DFT results

Sr2La2MgRuO8 (space group P-1) by DFT (r2SCAN) => atomic volume 13.7 Å³ per atom
RhIr2 (space group P4/mmm) by DFT (r2SCAN) => atomic volume 14.0 Å³ per atom
Sr3SiO (space group Pnma) by r²SCAN+rVV10 => atomic volume 25.3 Å³ per atom; vs experimental value: volume 25.54 Å³/atom (diffraction)
Ti2SnS (space group R3m) by DFT (r2SCAN) => atomic volume 17.6 Å³ per atom